Simulation summary

Sr2TiSnO6 (space group I4/m) was studied in DFT-PBE, where its calculated band gap Eg equals 2.78 eV. LiInO2 (space group I41/amd) was studied in HSE06@PBE, where its calculated band gap Eg equals 3.33 eV. Experimentally, it has a band gap of 4.0 eV (tetragonal, powder, UV-vis diffuse reflectance). Within PBE0@PBE, α-Si3N4 (space group P31c) (+3.6% shear strain between [0001] and [1-100]) is found to have a calculated band gap Eg of 6.72 eV. In experiments on unstrained Si3N4 (P31c), the optical gap is 5.6 eV (powder, diffuse reflectance edge). WS2 (space group P63/mmc) (+1.5% uniaxial strain along [1-100]) was studied in HSE06@PBE, where its calculated band gap Eg equals 1.33 eV. Experiment gives unstrained WS2 (P63/mmc) a band gap of 1.3 eV (approximate).